Calculated properties

Compound, Space group, Case, Theory, Mean atomic volume [Å3/atom], lab value
CoCu3, C2/m, -, PET-OMat-S (machine-learned potential), 11.6, -
R8 Si, -, -, r²SCAN+rVV10, 18.1, "Si (Fd-3m): volume 20.02 Å³/atom (298 K, diffraction)"
La3Os4Fe4B6, Fmm2, -, SevenNet-0 (machine-learned potential), 13.3, -
NbMoC2, P4/mmm, -, r²SCAN, 10.8, -
Fe2PtPdNi8, Pm, -1.5% uniaxial deformation along [001], PBE, 11.9, -
CSi2, Imm2, -, r²SCAN, 12.9, -
W3MoO12, Cm, +1.2% uniaxial strain along [100], r²SCAN, 14.1, -
ordered GaP0.2As0.8, R3m, -, SevenNet-l3i5 (machine-learned potential), 23.1, -